ScFeO3 in R-3 (using the GaFeO3 cell parameters) was studied in PBE, where its maximum local spin moment equals 3.620 μ_B. Measurements on unstrained ScFeO3 (R3c) find an ordered moment of 3.71 μB (for Fe, roughly, at 5 K).
BaFe2S4 in P6322 (+1% uniaxial strain along [11-20]) was studied in PBEsol, where its maximum local spin moment equals 2.713 μ_B, its total energy per atom referenced to zero strain equals 0.273 meV atom⁻¹ and its σ (uniaxial, tension positive) equals 0.387 GPa.
Within WC, BaSrFeBiO6 in F-43m is found to have a maximum local spin moment of 2.476 μ_B.
Within r²SCAN, Rb2BaV4O12 in P4/mmm is found to have a maximum local spin moment of 0.000 μ_B.
Ag9NiSn3 in P31m was studied in PBE, where its maximum local spin moment equals 0.000 μ_B.
Within PBE+rVV10L, TaMoIn6 in P4/mmm (+1.5% biaxial strain in the (100) plane) is found to have a maximum local spin moment of 1.027 μ_B.
Within PBE+U, Gd3Rh2Ga2 in Pbcm is found to have a maximum local spin moment of 6.950 μ_B.
Within PBE+U, CuHgMnF6 in P-31c is found to have a maximum local spin moment of 4.630 μ_B.
Within PBE+U, NaLiCrF5 in P-1 is found to have a maximum local spin moment of 2.920 μ_B.
cubic perovskite KNiF3 (uniaxially strained by -2.4% along [110]) was studied in PBEsol+U, where its maximum local spin moment equals 1.801 μ_B. In the lab, unstrained KNiF3 (perovskite, Pm-3m) shows an ordered moment of 2.2 μB (for Ni).
BaSrMn2O6 in Fm-3m was studied in LDA+U (remark: not the ground state), where its maximum local spin moment equals 2.992 μ_B.
Zr2MnNi3 in P6_3/mmc was studied in PBE, where its maximum local spin moment equals 2.440 μ_B.
Sc5Ni15B in P4/mmm was studied in PBE, where its maximum local spin moment equals 0.280 μ_B.
α-Cr2O3 was studied in LDA+U, where its maximum local spin moment equals 2.772 μ_B. In experiments on it, the ordered moment is 2.8 μB (for Cr, 4.2 K).
Within r²SCAN, SrLa3VO8 in Cmcm is found to have a maximum local spin moment of 0.000 μ_B.
Fe3Al2O6 in Pnnm was studied in PBE+U, where its maximum local spin moment equals 3.740 μ_B.
MgCd2MnS4 in Pm ([100], [001] shear strain component = +1.8%) was studied in HSE06, where its maximum local spin moment equals 4.461 μ_B.
Within PBEsol, BeCe2As2Te in P-6m2 (at 6 GPa) is found to have a maximum local spin moment of 0.721 μ_B.
Ba2LaRuO6 in R-3 (at 1.5 GPa) was studied in PBEsol (remark: doubtful: differences from other cells or methods may come from unequal k-meshes, smearings or other settings), where its maximum local spin moment equals 1.514 μ_B. Experimentally, Ba2LaRuO6 (P-1) at ambient pressure has an ordered moment of 1.96 μB (powder, for Ru, neutron diffraction).
TiHf2NbO8 in Pmmm (ε_biax = -2.4% in the (100) plane) was studied in PBEsol, where its maximum local spin moment equals 0.291 μ_B and its mean in-plane stress σ_∥ (positive = tensile) equals -9.370 GPa.
La2CoMnO6 in Fm-3m was studied in HSE06, where its maximum local spin moment equals 3.020 μ_B.
Within WC, a sheet of SnNiBr4 (on the lattice of CoNiBr4) is found to have a maximum local spin moment of 1.297 μ_B.
La3FeAl2O9 in P-3m1 was studied in PBE, where its maximum local spin moment equals 3.956 μ_B.
Mn2InCrO5 in P63/mmc was studied in r²SCAN, where its maximum local spin moment equals 4.460 μ_B.